GdGeO in C2/m, constrained to the GdSiO lattice
functional: hybrid DFT (HSE06)
calculated VBM–CBM gap: 1.3 eV

NaLi2BiBr6 in R-3, +2.25% biaxial strain in the (0001) plane
functional: DFT (r2SCAN)
strain energy: 3.500 meV atom⁻¹
average in-plane stress (tensile positive): 0.820 GPa

MgYAlSi2 in P3m1
functional: DFT (PBEsol)
bulk modulus B0: 74 GPa

bcc Cu
functional: PET-OMAD-S (machine-learned potential)
volume: 11 Å3/atom
observed: Cu (Fm-3m): volume 11.58 Å³/atom (diffraction)